DFT results

[HSE06] cesium osmium fluoride CsOsF6 in #166, sheared by +3.6% between the [1-100] and [11-20] axes: magnetic moment per atom = 0.38 Bohr magnetons per atom
[HSE06] Cd3SnSe4 in I-42m: theoretical direct band gap = 2.145 eV
[SevenNet-0 (machine-learned potential)] intermetallic HfZrMoPd in #99 (remark: doubtful: it relaxed to a cell whose proportions differ from the given one's by over 8%): incompressibility = 165 GPa
[AM05] AlSb in F-43m, -1.5% biaxial strain in the (110) plane: volume per atom = 28.7 Å^3/atom [experiment: unstrained AlSb (F-43m): volume 28.86 Å³/atom (diffraction)]
[r2SCAN] scandium indium aluminum nitride Sc3In3AlN7 in #160: total (electronic + ionic) dielectric constant = 39.9
[PBEsol] intermetallic AgCu5 in #65: electronic density of states near the Fermi level (within about 0.2 eV) = 0.301 states/eV per atom, polycrystalline shear modulus in the Voigt-Reuss-Hill approximation = 49.90 GPa, Young's modulus E in the Hill approximation = 135.4 GPa, Hill-averaged Poisson ratio = 0.356, longitudinal sound velocity vl (polycrystalline) = 4.820 km s⁻¹, vt (polycrystal) = 2.278 km s⁻¹
[r2SCAN+D3(BJ)] AgN2Te in P-1: highest Γ-point phonon frequency of the simulation cell = 2400 1/cm
[HSE06] Sc4SnC2Se in #187: ΔHf = -1.10 eV per atom
[HSE06] Mg2Hg2SSe3 in P3m1: ΔHf = -0.86 eV per atom
[r2SCAN] Ga2AlNP2 in I-4m2, -1.2% biaxial strain in the (001) plane: theoretical direct band gap = 0.932 eV
[LDA] Cs4H4TeSSe2 in #8 (remark: doubtful: it includes the strain energy of another functional's geometry): ΔHf = -0.74 eV per atom
[optPBE-vdW] SrRh2B2N in I4/mmm, at 10 GPa: volume per atom = 12.2 Å^3/atom